{"compound": "monoclinic sodium cobalt sulfide NaCoS2", "space_group": "C2/c", "method": "HSE", "calculated minimum direct band gap [eV]": 1.96}
{"compound": "trigonal cesium iron chloride Cs3Fe2Cl9", "space_group": "P-3m1", "method": "r²SCAN+rVV10", "calculated minimum direct band gap [eV]": 1.67}
{"compound": "delafossite LuAgO2", "method": "HSE", "calculated minimum direct band gap [eV]": 4.37}
{"compound": "NiCoF5", "space_group": "C2", "method": "r²SCAN+U", "calculated minimum direct band gap [eV]": 1.58}
{"compound": "orthorhombic potassium sodium palladium telluride KNaPdTe2", "space_group": "Imm2", "method": "HSE", "calculated minimum direct band gap [eV]": 1.71}
{"compound": "orthorhombic rubidium copper chloride Rb2CuCl3", "space_group": "Pnma", "method": "HSEsol", "calculated minimum direct band gap [eV]": 3.82, "density ρ [g/cm³]": 3.39, "energy relative to competing phases [meV atom⁻¹]": -13}
{"compound": "rhombohedral sodium thorium sulfide Na2ThS3", "space_group": "R-3", "method": "HSEsol", "calculated minimum direct band gap [eV]": 3.88, "density ρ [g/cm³]": 4.24, "energy relative to competing phases [meV atom⁻¹]": 62}
{"compound": "monoclinic Ga2S3", "space_group": "Cc", "experiment": "band gap = 3.05 eV (monoclinic, single crystal, 300 K, thermoreflectance)", "method": "HSE", "calculated minimum direct band gap [eV]": 2.99}
{"compound": "cubic tantalum osmium antimonide TaOsSb", "space_group": "F-43m", "method": "GGA-PBE", "calculated minimum direct band gap [eV]": 1.55}
{"compound": "rhombohedral sodium scandium titanium oxide NaScTi2O6", "space_group": "R-3", "method": "HSE", "calculated minimum direct band gap [eV]": 5.22}
{"compound": "chalcopyrite CdSiAs2", "experiment": "band gap = 1.6 eV", "method": "HSE", "calculated minimum direct band gap [eV]": 1.43}
{"compound": "inverse perovskite LiBaF3", "experiment": "band gap = 9.8 eV, density = 5.2 g/cm³", "method": "PBE0", "calculated minimum direct band gap [eV]": 9.50, "density ρ [g/cm³]": 5.25}
{"compound": "orthorhombic radium zinc arsenide Ra2ZnAs2", "space_group": "Ibam", "method": "HSE", "calculated minimum direct band gap [eV]": 1.41}
{"compound": "orthorhombic actinium magnesium sulfide Ac2MgS4", "space_group": "Pnma", "method": "HSE", "calculated minimum direct band gap [eV]": 3.93, "calculated band gap in the presence of spin-orbit coupling [eV]": 3.87, "density ρ [g/cm³]": 4.69, "energy relative to competing phases [meV atom⁻¹]": 51}
{"compound": "LiCo2O4", "space_group": "Imma", "method": "r²SCAN+U", "calculated minimum direct band gap [eV]": 0.51}
{"compound": "orthorhombic NbO2Br", "space_group": "Ama2", "method": "HSE", "calculated minimum direct band gap [eV]": 2.76}
{"compound": "tetragonal potassium mercury selenide K2HgSe4", "space_group": "I-42d", "method": "HSE", "calculated minimum direct band gap [eV]": 2.37}
{"compound": "monoclinic CaAlSiN3", "space_group": "Cc", "experiment": "CaAlSiN3 (orthorhombic, Cmc21): band gap = 4.91 eV", "method": "HSE", "calculated minimum direct band gap [eV]": 4.76}
{"compound": "zircon-type LuVO4", "space_group": "I4_1/amd", "experiment": "band gap = 3.8 eV (single crystal)", "method": "HSE", "calculated minimum direct band gap [eV]": 4.48}
{"compound": "CaAs", "space_group": "P-62m", "method": "HSEsol", "calculated minimum direct band gap [eV]": 1.51, "density ρ [g/cm³]": 3.70, "energy relative to competing phases [meV atom⁻¹]": -40}
{"compound": "monoclinic lithium mercury sulfide Li2Hg3S4", "space_group": "C2/m", "method": "HSE", "calculated minimum direct band gap [eV]": 1.59}
{"compound": "T-YTaO4", "experiment": "YTaO4 (C2/c): band gap = 5.0 eV (transmittance); YTaO4 (phase not stated): density = 7.5 g/cm³ (Nb-activated phosphor)", "method": "HSE", "calculated minimum direct band gap [eV]": 6.41, "density ρ [g/cm³]": 7.52, "energy relative to competing phases [meV atom⁻¹]": 21}
{"compound": "monoclinic YH2S2I", "space_group": "P2_1/m", "method": "HSE", "calculated minimum direct band gap [eV]": 3.15}
{"compound": "monoclinic PbGaO(BO3)", "space_group": "P2_1/m", "method": "HSE", "calculated minimum direct band gap [eV]": 3.17}
{"compound": "tetragonal cesium lanthanum fluoride CsLaF4", "space_group": "P4mm", "method": "HSE", "calculated minimum direct band gap [eV]": 8.18}
{"compound": "orthorhombic La2HfSeS4", "space_group": "Pmc2_1", "method": "HSE", "calculated minimum direct band gap [eV]": 0.71}
{"compound": "tetragonal strontium copper oxide SrCu2O2", "space_group": "I4/mmm", "experiment": "SrCu2O2 (tetragonal, I41/amd): band gap = 3.3 eV (direct)", "method": "HSE", "calculated minimum direct band gap [eV]": 2.81}
{"compound": "CsNiClF2", "space_group": "Ama2", "method": "r²SCAN+U+rVV10", "calculated minimum direct band gap [eV]": 4.50}
{"compound": "VBO4", "space_group": "I-4", "method": "HSE", "calculated minimum direct band gap [eV]": 4.55}
{"compound": "monoclinic lithium iron vanadium oxide Li3FeVO5", "space_group": "Cm", "method": "r²SCAN", "calculated minimum direct band gap [eV]": 0.74}
{"compound": "monoclinic Th2IBrCl6", "space_group": "C2", "method": "HSE", "calculated minimum direct band gap [eV]": 4.09}
{"compound": "tetragonal cesium copper oxide CsCu3O4", "space_group": "P4/mmm", "method": "HSE", "calculated minimum direct band gap [eV]": 2.91}